First-principles data

[PBEsol] CaSe₂O₅ (C2/c, No. 15): volume = 15.9 Å³/atom [experiment: CaSe2O5 (Pbca): volume = 14.98 Å³/atom (diffraction)]
[r²SCAN] Ba₂GeBi₂ (C2/m, No. 12): volume = 37.5 Å³/atom
[r²SCAN] BaRh2In (P63/mmc): volume = 25.9 Å³/atom
[LDA] Nb3Te5Se (Cm): volume = 24.4 Å³/atom
[rev-vdW-DF2] Hg2TeO4 (P2/c): volume = 19.2 Å³/atom
[r²SCAN] GaRh₂CaSi (P4/nmm, No. 129): volume = 17.1 Å³/atom
[r²SCAN] Zr₄N₅ (C2/m, No. 12): volume = 13.2 Å³/atom
[r²SCAN] HgSnPb₂Te₄ (P2/m, No. 10): volume = 32.5 Å³/atom
[r²SCAN] ordered Hf₂.₅Zr₀.₅AlC (Amm2, No. 38): volume = 17.4 Å³/atom
[LDA] SnCuSb (P3m1, No. 156): volume = 21.9 Å³/atom
[r²SCAN] Zn₂Zr₃Sc₂ (R3m, No. 160): volume = 20.7 Å³/atom
[PET-OMAD-S (machine-learned potential)] Al₃W₂Ge (Amm2, No. 38): volume = 15.0 Å³/atom
[PET-OMAD-S (machine-learned potential)] Ag2Zn2AlGaSe6 (P1): volume = 23.6 Å³/atom
[r²SCAN] SrPdSi2Ge (C2): volume = 19.2 Å³/atom
[r²SCAN] ordered Sr₀.₂₅Ca₀.₇₅ZrO₃ (P4̄2m, No. 111): volume = 13.4 Å³/atom
[r²SCAN] ordered Al₀.₄Ga₀.₆P₀.₈As₀.₂ (Cm, No. 8): volume = 20.8 Å³/atom
[r2SCAN+D3(BJ)-ATM] ordered LiBa₀.₅Sr₀.₅Sb (P3̄m1, No. 164): volume = 29.5 Å³/atom
[r2SCAN+rVV10+SOC] Tl₂SrS₂ (R3̄m, No. 166): volume = 28.7 Å³/atom
[r²SCAN] AlScTe₃ (R3̄, No. 148): volume = 28.7 Å³/atom
[r²SCAN] ordered BeCu₂Sn₀.₅Ge₀.₅S₄ (C2, No. 5): volume = 17.8 Å³/atom
[PET-MAD-S 1.6 (machine-learned potential)] Bi₂In₂CuAg (F222, No. 22): volume = 23.6 Å³/atom
[HSE06] ZnCaBaP₂ (Cmc2₁, No. 36): volume = 25.0 Å³/atom
[PBEsol] FeGa4In (I4/mcm): volume = 17.1 Å³/atom
[PBEsol] PbTa₈ (I4/mmm, No. 139): volume = 18.3 Å³/atom